Calculated properties

crystal & space group & system & functional & remark & result & experiment \\
\hline
CaAg$_{3}$B & No. 187 & at the lattice parameters of CaPt$_{3}$B & PBEsol & - & ρ$_{0}$ × λ (∥ c) 5.728 10⁻¹⁶ Ω m² & - \\
HfNb3CN3 & Pm-3m & - & r2SCAN & - & calculated density 9.609 g cm⁻³; ⟨d$_{NN}$⟩ 2.227 Å; lattice parameter a 4.454 Å; ⟨d⟩ from the Nb site to its 6 NNs 2.227 Å & - \\
Rb2PoI6 & I4/m & - & LAK & - & m$_{h}$* (harmonic average over directions) 0.865 m_0 & - \\
LaIrSb$_{2}$ & No. 129 & - & r2SCAN & - & softest optical mode frequency at q = 0 (negative if unstable) 57.95 cm⁻¹ & - \\
Ga$_{5}$AsSb$_{4}$ & No. 8 & - & PBEsol & - & formation energy from the elements -0.15 eV/atom & - \\
A15 Nb$_{3}$Ge & - & +1.5% axial strain in the [001] direction & r2SCAN & doubtful & strain energy -1.728 meV/atom & - \\
Sc$_{2}$S$_{2}$Te & No. 71 & +4.5% (100) biaxial strain & GLLB-SC & - & calculated min. direct gap 2.155 eV & - \\
Nb3W2Al & P4/mmm & on the lattice of V3W2Al & LDA+SOC & - & density of states within about 0.2 eV of the Fermi energy 0.600 states/eV per atom & - \\
ScRu$_{2}$P$_{2}$ & No. 139 & - & r2SCAN+rVV10 & - & density of states within about 0.2 eV of the Fermi energy 0.364 states/eV per atom & - \\
RuAuO$_{3}$ & No. 47 & - & r2SCAN & - & density of states within about 0.2 eV of the Fermi energy 0.336 states/eV per atom & - \\
trigonal ThCs2I6 & P-3m1 & - & r2SCAN & - & average ε$_{∞}$ 3.462; polarization-averaged long-wavelength refractive index 1.861; signed birefringence (n$_{ε}$ − n$_{ω}$) -0.032 & - \\
Sr$_{2}$OI$_{2}$ & No. 72 & - & r2SCAN & - & lattice parameter a 7.549 Å; length of lattice vector b 13.09 Å; cell length c 6.510 Å; calculated density 4.595 g cm⁻³; ⟨d$_{NN}$⟩ 2.793 Å; min. O–1NN distance 2.379 Å & a = 7.452, b = 12.983, c = 6.492 Å (re-indexing of a published X-ray powder pattern, on the paper's own axes) \\
NbTaW$_{4}$ & No. 65 & - & optB86b-vdW & - & density of states within about 0.2 eV of the Fermi energy 0.394 states/eV per atom & - \\
catangasite (Ca$_{3}$Ga$_{3}$Si$_{2}$TaO$_{14}$) & - & - & HSE06 & - & formation energy from the elements -2.77 eV/atom & - \\
NiCuIn4 & P4/mmm & - & r2SCAN+SOC & - & calculated bandgap energy 0.00 eV & - \\
V$_{2}$Ir$_{3}$In & No. 123 & - & PBEsol & - & bulk modulus K 249 GPa & - \\